DFT results

When FeK2GeTe4 (I-42m, no. 121) is calculated with r²SCAN, the ΔEf is -0.59 eV/atom. We ran GGA-PBE on Mg2Ir6B (Fm-3m) and found that its atomic volume is 14.2 Å³/atom. We ran r2SCAN+rVV10 on chalcopyrite GaInP2 and found that its ΔEf is -0.42 eV/atom. We ran vdW-DF3-opt2 on GeSbAsTe (R3m) and found that its atomic volume is 26.9 Å³/atom. When TaCrMn2O6 (R3, no. 146) is calculated with r2SCAN+U, the theoretical density is 6.48 g/cm^3. When Hf2IBr3 (Pmn21, no. 31) is calculated with HSE, the calculated band gap is 1.10 eV. When Co5LaH3 (Amm2, no. 38) is calculated with r²SCAN, the magnetic moment per atom is 0.91 μ_B/atom. When KCo2F6 (F-43m) is calculated with HSE, the maximum local magnetic moment is 3.19 μB and the net magnetization is 0.00 T. We ran r²SCAN on Li2SnSe3 (Cc) and found that its atomic volume is 25.8 Å³/atom. In experiments on it, the volume is 25.08 Å³/atom (173 K, diffraction). When VCuNaF6 (Pc, no. 7) is calculated with r²SCAN, the theoretical density is 3.85 g/cm^3 and the cohesive energy of the solid is 4.41 eV/atom. When Se8IBr (P1) (scheme: MBD, parts: molecules) is calculated with PBE+MBD, the atomic volume (PBE+MBD) is 28.89 Å³/atom and the lattice energy E_latt at the PBE+MBD level is 157.6 kJ/mol. We ran DD-r2SCANH with spin-orbit coupling on InRbH2 (Cmcm, no. 63) and found that its calculated band gap is 1.93 eV.